{"compound": "trigonal InGaAs2", "space_group": "P3m1", "system": "neutral indium-on-arsenic antisite defect (next to 3 Ga and 1 In), cell size N_atoms = 36", "method": "PBE+D3", "largest spin moment on one atom [μB]": 0.000}
{"compound": "hexagonal TaPbS2", "space_group": "P63/mmc", "system": "oxygen incorporated on the sulfur sublattice, with 25% oxygen", "method": "r²SCAN", "lattice constant a [Å]": 3.279, "lattice constant c [Å]": 17.17, "mean distance from the doped site to its 3 nearest neighbours [Å]": 2.213, "change in volume per atom [%]": -8.546}
{"compound": "SrCaSbI", "space_group": "P4/mmm", "system": "(110) surface, 13.2 Å film", "method": "r²SCAN+D3(BJ)", "surface energy [J/m²]": 0.36}
{"compound": "rhombohedral Ga4P3As", "space_group": "R3m", "system": "germanium incorporated on the phosphorus sublattice (site 1 of 3), site fraction 1/12", "method": "PBEsol", "substitution energy [eV]": 1.52}
{"compound": "Pb4SSeTe2", "space_group": "C2/m", "system": "(010) surface, 8.8 Å film", "method": "r²SCAN", "electron affinity [eV]": 3.62}
{"compound": "hexagonal close-packed Na", "method": "r²SCAN+D3(BJ)", "density of states within about 0.2 eV of the Fermi level [states/eV per atom]": 0.445, "mean Fermi velocity [10⁵ m/s]": 11.02}
{"compound": "orthorhombic NbSn2 (010)", "space_group": "Fddd", "system": "7.4 Å thick", "method": "PBE", "surface energy [J/m²]": 1.14}
{"compound": "tetragonal LiZn", "space_group": "P4/mmm", "system": "neutral lithium vacancy, supercell of 32 atoms, under zinc-rich conditions", "method": "PBE", "remark": "doubtful: it includes the strain energy of another functional's geometry", "defect formation energy [eV]": 0.57}
{"compound": "MgCr2O4", "space_group": "I41/amd", "system": "N substituting for O, 1 in 16", "method": "r²SCAN", "substitution energy [eV]": 4.22}
{"compound": "trigonal Al2PAs (11-20)", "space_group": "P3m1", "system": "9.8 Å thick", "method": "PBEsol", "mean distance to the nearest neighbour [Å]": 2.369, "distance between the film's outermost nuclei [Å]": 8.453, "shortest distance between two atoms [Å]": 2.307}
{"compound": "trigonal SnSi2Ge3 (11-20)", "space_group": "P3m1", "system": "6.1 Å film with H-terminated surfaces", "method": "LDA", "remark": "doubtful: it includes the strain energy of another functional's geometry", "surface energy relative to the bulk and H2 molecules [J/m²]": 0.081}
{"compound": "trigonal Si2CGe (11-20)", "space_group": "P3m1", "system": "5.2 Å thick", "method": "PW91", "remark": "doubtful: it includes the strain energy of another functional's geometry", "surface energy [J/m²]": 0.58}
{"compound": "monoclinic BiSbSe3", "space_group": "C2/m", "system": "isolated sheet, layer number N = 1", "method": "PBE+D3(BJ)", "cleavage energy [J/m²]": 0.41}
{"compound": "ilmenite NaSbO3", "space_group": "R-3", "system": "(11-20) surface, 5.3 Å film", "method": "LDA", "electron affinity [eV]": 4.76}
{"compound": "CaSO4", "space_group": "F-43m", "method": "r²SCAN", "theoretical band gap [eV]": 5.75}
{"compound": "α-cristobalite SiO2 (001)", "system": "5.3 Å thick", "expt.": "SiO2 (phase not stated): mean surface energy 0.287 J/m²", "method": "LDA", "remark": "doubtful: it includes the strain energy of another functional's geometry", "surface energy [J/m²]": 2.15}
{"compound": "monoclinic Ti6GaAl5", "space_group": "C2/m", "method": "PET-MAD-S 1.6 (machine-learned potential)", "volume [Å³ per atom]": 16.0}
{"compound": "monoclinic HfZrTi2N4", "space_group": "C2/m", "method": "r²SCAN", "lattice constant a [Å]": 10.27, "lattice constant b [Å]": 3.126, "lattice constant c [Å]": 5.416}
{"compound": "monoclinic InAlS3", "space_group": "Cm", "system": "isolated sheet, 2L", "method": "r²SCAN+D3(BJ)", "remark": "doubtful", "electron affinity [eV]": 5.36}
{"compound": "cubic NdB6", "space_group": "Pm-3m", "method": "PBEsol", "remark": "doubtful", "density of states within about 0.2 eV of the Fermi level [states/eV per atom]": 0.963}
{"compound": "rhombohedral GaAlO3", "space_group": "R32", "expt.": "GaAlO3 (alloy, R-3c): band gap 6.45 eV (film, XPS energy-loss onset)", "method": "HSE06@PBE", "theoretical band gap [eV]": 5.85}
{"compound": "SnPbSi4C2Ge4", "space_group": "Cm", "method": "PBEsol", "density of states within about 0.4 eV of the Fermi level [states/eV per atom]": 0.208}
{"compound": "Mo2SSe3", "space_group": "P3m1", "system": "neutral Se vacancy (site 3 of 3), 24-atom cell", "method": "rVV10", "theoretical gap between filled and empty levels [eV]": 0.000}
{"compound": "AlSb (110)", "system": "8.8 Å thick", "expt.": "electron affinity 3.6 eV (single crystal, (110) face, 300 K)", "method": "HSE06@PBE", "electron affinity [eV]": 3.84}
{"compound": "RuNiSnSi", "space_group": "Pmn21", "system": "(100) surface, 5.5 Å film", "method": "PET-OMat-S (machine-learned potential)", "surface energy [J/m²]": 1.61}
{"compound": "trigonal Ga3AlN4 (11-20)", "space_group": "P3m1", "system": "6.4 Å thick", "method": "PBE", "ionization potential [eV]": 5.86}
{"compound": "orthorhombic PtNiGeSi (010)", "space_group": "Pmc21", "system": "17.7 Å thick", "method": "PBEsol", "density of states within about 0.2 eV of the Fermi level [states/eV per atom]": 0.405}
{"compound": "δ-AuSn", "expt.": "a = 4.32 Å (NiAs type)", "method": "LDA", "lattice constant a [Å]": 4.299, "lattice constant c [Å]": 5.505}
{"compound": "monoclinic Mo4S5Te3", "space_group": "Pm", "method": "r²SCAN", "hole mass (harmonic mean over directions) [m_e]": 0.836}
{"compound": "Ni2HfTiO6", "space_group": "R3", "system": "Au substituting for Ni (site 1 of 2), 1 in 8", "method": "PBEsol", "lattice constant a [Å]": 5.161, "lattice constant c [Å]": 13.72, "mean distance from the doped site to its 6 nearest neighbours [Å]": 2.246, "change in volume per atom [%]": 2.246}
{"compound": "trigonal Rh3Si2 (0001)", "space_group": "P-3m1", "system": "5.0 Å thick", "method": "WC", "remark": "doubtful: it includes the strain energy of another functional's geometry", "surface energy [J/m²]": 1.89}
{"compound": "orthorhombic BaCl2", "space_group": "Pnma", "system": "(010) surface, 4.7 Å film", "method": "PET-MAD-S 1.6 (machine-learned potential)", "surface energy [J/m²]": 0.21}